DFT results

According to optB88-vdW, CaGe (Cmcm) has a cell volume per atom of 25.3 Å³/atom.

According to DFT (LDA), Y2PdGa (Amm2) has a cell volume per atom of 21.6 Å³/atom.

At the rigid-ion Morse (force field) level, ordered Sr0.5Ca0.5Sc2O4 (F-43m) (biaxially strained by +0.75% in the (110) plane) shows a cell volume per atom of 14.1 Å³/atom.

At the HSEsol level, Ir2Cu2Pd (C2/m) shows a cell volume per atom of 13.1 Å³/atom.

According to DFT-PBEsol, CaAuAgGe2 (I-4m2) has a cell volume per atom of 19.9 Å³/atom.

At the MS0 level, In2AlP2Sb (P-3m1) shows a cell volume per atom of 21.3 Å³/atom.

According to DFT-r2SCAN, ordered Mg0.5Cd0.5Se0.75S0.25 (Pmm2) has a cell volume per atom of 21.1 Å³/atom.

According to DFT-PBEsol, Sb3Se2 (R-3m) has a cell volume per atom of 26.9 Å³/atom.

At the MACE-MPA-0 (machine-learned potential) level, Sc2HfCu (P4/mmm) (under uniaxial strain of -1% in the [001] direction) shows a cell volume per atom of 19.9 Å³/atom.

According to DFT-r2SCAN, IrRuGe4 (P4/mmm) has a cell volume per atom of 17.1 Å³/atom.

At the WC level, PtPd2Cd (P4/mmm) shows a cell volume per atom of 15.7 Å³/atom.

At the vdW-DF level, SrCa2LaRu (P4/mmm) shows a cell volume per atom of 36.9 Å³/atom.

At the r2SCAN+D3(BJ)-ATM level, ordered Na0.75Li1.25S (Pm) shows a cell volume per atom of 17.4 Å³/atom.

At the r2SCAN+D3(BJ) level, InGaO3 (Cmc21) (-1.5% uniaxial strain along [100]) shows a cell volume per atom of 12.3 Å³/atom. Experiment gives unstrained InGaO3 (P63/mmc) a volume of 11.42 Å³/atom (diffraction).

At the rVV10 level, Y2In2Se5S (Cm) shows a cell volume per atom of 28.9 Å³/atom.

According to DFT-r2SCAN, Pb4HgS3Se2 (R3m) has a cell volume per atom of 26.6 Å³/atom.

According to HSE06+D3, ordered BeSe0.75S0.25 (I4mm) has a cell volume per atom of 18.1 Å³/atom.

According to DFT (LDA), Ca2MgNi2 (Immm) has a cell volume per atom of 19.6 Å³/atom.

At the DFT-r2SCAN level, Ti2InN (C2/m) shows a cell volume per atom of 14.4 Å³/atom.

According to DFT-r2SCAN, Ca3Mg2Cu2P4 (P-3m1) has a cell volume per atom of 19.7 Å³/atom.

At the vdW-DF3-opt2 level, ordered PbGe3.5Si1.5 (P3m1) shows a cell volume per atom of 25.1 Å³/atom.

At the DFT-r2SCAN level, Mo2AlRh (Cmmm) shows a cell volume per atom of 14.8 Å³/atom.

According to AM05, Sr2NiCuAs2 (P-6m2) has a cell volume per atom of 21.5 Å³/atom.

According to r2SCAN+D3(BJ), Nb2HgCl6 (C2/m) has a cell volume per atom of 23.7 Å³/atom.